Computed values

With r²SCAN, we obtain for ZnCdHg₃STe₄ in Cm, monoclinic a volume of 31.9 Å³ per atom.
With AM05, we obtain for MgLa₂Al in Fm-3m, cubic a volume of 28.2 Å³ per atom.
With PBEsol, we obtain for LiKMoO4 in I-4 a volume of 18.8 Å³ per atom.
Experiment gives unstrained AlAs (F-43m) a volume of 22.67 Å³/atom (diffraction). With GFN1-xTB (tight binding), we obtain for zinc-blende AlAs in F-43m (-1% biaxial strain in the (111) plane) a volume of 21.4 Å³ per atom.
With rigid-ion Morse (force field), we obtain for Sr2Sc2O5 in C2/m (at 5 GPa) a volume of 13.5 Å³ per atom.
Calculations on CdAl₄P₄S in R3m, rhombohedral with r²SCAN yield a volume of 21.3 Å³ per atom.
With PBEsol, we obtain for BaMgPd₂In₂ in P-3m1, trigonal a volume of 23.9 Å³ per atom.
With PBEsol, we obtain for Pb₂Cd₂S₃Te in Cm, monoclinic (uniaxial [010] strain of +0.8%) a volume of 24.7 Å³ per atom.
Experiment gives MgTe (P63mc) a volume of 32.42 Å³/atom (diffraction). Calculations on MgTe in P4/nmm, tetragonal with HSE06+D3 yield a volume of 31.2 Å³ per atom.
With r2SCANh, we obtain for RbAuSeTe2 in C2/c a volume of 35.9 Å³ per atom.
Calculations on Ba₄Cd₂Sb₃P in Cm, monoclinic with AM05 yield a volume of 35.3 Å³ per atom.
With r²SCAN, we obtain for PtRu3 in Pm-3m a volume of 13.9 Å³ per atom.
When unstrained ZnSnAs2 (I-42d) is measured, the volume is 25.04 Å³/atom (diffraction). With HSE06, we obtain for chalcopyrite ZnSnAs2 in I-42d (-2.4% uniaxial strain along [001]) a volume of 25.3 Å³ per atom.
With r2SCAN-L, we obtain for ZrRuZnIn in F-43m a volume of 17.5 Å³ per atom.
With PBEsol, we obtain for ScAuSe₂ in R-3m, rhombohedral a volume of 25.2 Å³ per atom.
With LDA, we obtain for PbGeP2 in I-42d a volume of 22.2 Å³ per atom.
Calculations on Ca₂SnTe₃ in C2/m, monoclinic with r²SCAN yield a volume of 32.7 Å³ per atom.
Calculations on WSi in P213 with MACE-MPA-0 (machine-learned potential) yield a volume of 14.7 Å³ per atom.
In experiments on unstrained BP (F-43m), the volume is 11.77 Å³/atom (diffraction). Calculations on wurtzite BP (+1.5% biaxial strain parallel to (10-10)) with PBEsol+D3(BJ) yield a volume of 11.8 Å³ per atom.
With r²SCAN, we obtain for Ba₂MgAl₂As₄ in C2/m, monoclinic a volume of 25.7 Å³ per atom.
Measurements on SrCO3 (Pnma) find a volume of 12.84 Å³/atom (diffraction). With PBEsol, we obtain for calcite-type SrCO₃ a volume of 14.3 Å³ per atom.
Calculations on Sc₃PdGa₂ in P4/mmm, tetragonal with PBEsol yield a volume of 17.9 Å³ per atom.
Calculations on Cu₂Al in Cmcm, orthorhombic with r²SCAN yield a volume of 12.3 Å³ per atom.
With vdW-DF3-opt1, we obtain for Rb4SeTe in R-3m (-3.6% biaxial strain in the (11-20) plane) a volume of 43.7 Å³ per atom.
Experimentally, unstrained SrZnO2 (Pnma) has a volume of 13.90 Å³/atom (diffraction). Calculations on SrZnO₂ in R-3m, rhombohedral (+1.2% biaxial strain parallel to (0001)) with rigid-ion Morse (force field) (remark: doubtful: it relaxed to a cell whose proportions differ from the given one's by over 8%) yield a volume of 20.0 Å³ per atom.
Calculations on Sr₃VPO₈ in R3m, rhombohedral (under 10 GPa) with r²SCAN yield a volume of 12.3 Å³ per atom.
When MnC2N2S2 (C2/m) is measured, the volume is 18.02 Å³/atom (2 K, diffraction). Calculations on MnC2N2S2 in P-1 with rVV10 yield a volume of 17.6 Å³ per atom.
Calculations on ZrAuIn in F-43m, cubic (-1.5% biaxial strain parallel to (111)) with LDA yield a volume of 21.0 Å³ per atom.
Calculations on Sc₂InAlN₄ in C2/m, monoclinic with PBEsol yield a volume of 10.9 Å³ per atom.
Calculations on CaAu2AlS4 in I-42m with SevenNet-0 (machine-learned potential) yield a volume of 20.7 Å³ per atom.
With r2SCAN+rVV10, we obtain for Fr2Mn2BrCl5 in Amm2 (+2.4% uniaxial strain along [100]) (remark: not the ground state) a volume of 29.8 Å³ per atom.
Calculations on Cd₃Se₂Te in P3m1, trigonal (-1.5% biaxial strain parallel to (0001)) with rSCAN yield a volume of 30.4 Å³ per atom.